Hf3Zr2CN4 (R3m) by MACE-MPA-0 (machine-learned potential) => energy of formation -1.65 eV/atom
PdCu4Al4Sn (Cm) by PBE (remark: doubtful: it includes the strain energy of another functional's geometry) => energy of formation -0.26 eV/atom
Al2CO (Ima2) by r2SCAN (remark: doubtful: it includes the strain energy of another functional's geometry) => energy of formation -1.36 eV/atom
SnSi4C5 (P3m1) by PBE (remark: doubtful: it includes the strain energy of another functional's geometry) => energy of formation 0.05 eV/atom
ordered Ga0.5Al1.5O3 (No. 148), R-3 order with 12% unlike pairs by MACE-MPA-0+D3(BJ) (machine-learned potential) => energy of formation -2.96 eV/atom
YScAl2O6 (I-42m) by PBEsol => energy of formation -3.28 eV/atom
CaSrRu2O6 (No. 44) by PBEsol => energy of formation -1.91 eV/atom
ZnSe (No. 129) by optB88-vdW (remark: doubtful: it includes the strain energy of another functional's geometry) => energy of formation -0.51 eV/atom; vs expt.: ZnSe (F-43m): formation enthalpy = -163 kJ/mol
ordered Hf0.25Ti0.75Si2 (No. 44) by r2SCAN (remark: doubtful: it includes the strain energy of another functional's geometry) => energy of formation -0.54 eV/atom
NiZnSn2 (No. 164) by PBE => energy of formation -0.14 eV/atom
LiCu4PBi2 (No. 123) by PBEsol => energy of formation 0.03 eV/atom
D03 Ni3Sn by PET-OMat-S (machine-learned potential) => energy of formation -0.13 eV/atom; vs expt.: Ni3Sn (P63/mmc): formation enthalpy = -93.8 kJ/mol
NaLaHfZrO6 (No. 82) by LDA (remark: doubtful: it includes the strain energy of another functional's geometry) => energy of formation -3.55 eV/atom
AlB5P6 (No. 38) by LDA (remark: doubtful: it includes the strain energy of another functional's geometry) => energy of formation 0.16 eV/atom
MgZnNF (P-6m2) by revTPSS (remark: doubtful: it includes the strain energy of another functional's geometry) => energy of formation -1.22 eV/atom
Nb4S3Se3Te2 (No. 156) by MACE-MPA-0 (machine-learned potential) (remark: doubtful: it includes the strain energy of another functional's geometry) => energy of formation -0.80 eV/atom